Computed values

NiGe₂ [I4/mmm] / SevenNet-0 (machine-learned potential) / volume: 15 Å³ per atom
rock-salt InAs [Fm-3m], at 1 GPa / GFN1-xTB (tight binding) / volume: 19 Å³ per atom [experimental value: InAs (F-43m) at ambient pressure: volume = 27.79 Å³/atom (diffraction)]
NaGaBi [C2/m] / DFT (PBEsol) / bulk modulus: 19 GPa
Ga₄Al₂PSb₅ [R3], (10-10)-plane biaxial strain: -4.5% / SevenNet-0 (machine-learned potential) / energy relative to the unstrained cell: 24.11 meV/atom / mean in-plane stress, positive in tension: -2.873 GPa
C₆H₅IN₂ [P-1] / rVV10 / volume: 13 Å³ per atom
Mn₂Ni₅Co [P3m1] / DFT (PBEsol) / volume: 10 Å³ per atom
LiAlO₂ [P6₃/mmc], pressure: 8 GPa / optB88-vdW / calculated band gap: 4.4 eV
ordered Zr₀.₇₅Ti₀.₂₅Sb [P-6m2], P-6m2 atomic arrangement with 50% mixed pairs / DFT (r2SCAN) / density of states within about 0.4 eV of the Fermi level: 0.557 states/eV per atom / energy relative to the P3m1 order: -0.001 meV/atom
BaSrCoPb₃ [Fddd] / DFT (PBE) / net moment: 0.0 μB per atom
CO [Pnma] / r2SCAN+rVV10 / volume: 19 Å³ per atom
Bi [Pnma] / TM / density of states within about 0.4 eV of the Fermi level: 0.488 states/eV per atom
Sr₂PtAl [R3m], (0001)-plane biaxial strain: +1.2% / TPSS / calculated band gap: 0.0 eV
TiNbNi₂Cu₂ [P-3m1] / PET-OMat-S (machine-learned potential) / shear modulus (Hill average): 58.15 GPa / Young's modulus (Hill average): 155.9 GPa / elastic constant C11: 274.6 GPa / elastic constant C12: 145.0 GPa / elastic constant C13: 82.86 GPa / elastic constant C33: 300.6 GPa
ZrTaGaC [P3m1] / r2SCAN+rVV10 / energy of formation: -0.8 eV per atom
Y₄HfZr₃O₁₄ [R-3m], (0001)-plane biaxial strain: +1.5% / PBE0@PBE / calculated band gap: 5.5 eV
RbBr [R3m], using the RbCl cell parameters / hybrid DFT (HSE06) / mean electron mass: 0.36 electron masses